Calculated properties

* Sr3Ir2Sn2 (Pbcm): Meep, on r2SCAN+rVV10 wire-grid extinction ratio (ER) at λ = 248 nm 18.9 dB, transmittance of the wire-grid polariser at a wavelength of 248 nm 42 %
* Na2SiO3 (Cmc21): HSEsol cell volume per atom 12.6 Å³/atom [lab value: volume 12.58 Å³/atom (diffraction)]
* Fe$_{3}$Sn (P6$_{3}$/mmc): OFR2 largest atom-resolved magnetic moment 2.41 μB, J$_{s}$ 1.51 T, magnitude of the spin polarization at the Fermi level 7 %, lowest energy among non-FM spin configurations, referenced to FM 54 meV per magnetic atom [lab value: ordered moment 2.27 μB (D0_19, for Fe, 77 K), saturation magnetisation 1.48 T (300 K)]
* Sb16Se21S3 (P-1): r2SCAN with independent particles and HSE06's gap spread in the absorption edge across light polarizations 0.17 eV, ion-clamped dielectric constant within the independent-particle approximation (IPA) 16.63, photovoltaic efficiency limit for an absorber thickness of 500 nm 30.7 %, α(589 nm) 29.28 per μm
* Ag2HgGeSe4 (I-42m): r2SCANh enthalpy of formation -0.28 eV/atom
* CaCuSn (P6$_{3}$/mmc): r2SCAN, from the Fermi surface average plasma frequency ω$_{p}$ 5.19 eV
* Ca$_{2}$NbO$_{6}$Tm (Imm2): HSE06 (remark: 4f levels left out) theoretical minimum vertical gap between the valence and conduction bands 4.66 eV
* Bi$_{2}$CaO$_{4}$ (C2/m): HSE06 theoretical band gap 2.87 eV
* Cu$_{6}$Mn$_{9}$O$_{20}$ (C2/m), gap: HSE06, wavelength: 365, period: 100, width: 30, height: 150: r2SCAN+U with the gap of HSE06, with independent particles film n at 365 nm 2.16, imaginary refractive index k of the film at 365 nm 0.97
* CaInPd (Pnma): r2SCAN lowest principal value of ρ$_{e}$-ph at room temperature from the r2SCAN functional 13.03 μΩ-cm, resistivity anisotropy ρ$_{max}$/ρ$_{min}$ (r2SCAN) 1.88, electrical resistivity due to phonon scattering at 77 K, calculated with Ziman's formula and the r2SCAN functional 3.69 μΩ-cm, r2SCAN phonon-limited TCR at room temperature 0.347 % per K, electron transport lifetime τ$_{tr}$ at room temperature (Drude model, r2SCAN) 13.8 fs, plasma energy ħω_p (r2SCAN) 4.37 eV
* chalcopyrite copper aluminum ditelluride, temperature: 300, mass of: Cu, mass: 28.0: Boltzmann equation in r2SCAN, with Cu's mass set to 28 average lattice thermal conductivity at room temperature (BTE, r2SCAN) with the atomic mass of one element changed 25.28 W m⁻¹ K⁻¹, r2SCAN Boltzmann-transport lattice thermal conductivity κ$_{l}$ along the best-conducting direction at room temperature after mass substitution on one element 25.70 W m⁻¹ K⁻¹, smallest principal component of the lattice thermal conductivity tensor at room temperature from the Boltzmann transport equation with r²SCAN and a modified mass for one element 24.46 W m⁻¹ K⁻¹, ratio of κ$_{ph}$ along the most conductive direction to that along the least conductive at room temperature with one element assigned a different mass (Boltzmann transport, r²SCAN meta-GGA) 1.05, isotopically pure average lattice thermal conductivity at room temperature (r2SCAN, BTE, one element's mass changed) 26.48 W m⁻¹ K⁻¹, mean relative phonon linewidth at room temperature (BTE, r2SCAN, one element's mass changed) 1.40 %
* CaCdSe$_{2}$ (P-4m2): HSE06 theoretical minimum vertical gap between the valence and conduction bands 2.65 eV, bandgap calculated with spin–orbit coupling (SOC) 2.45 eV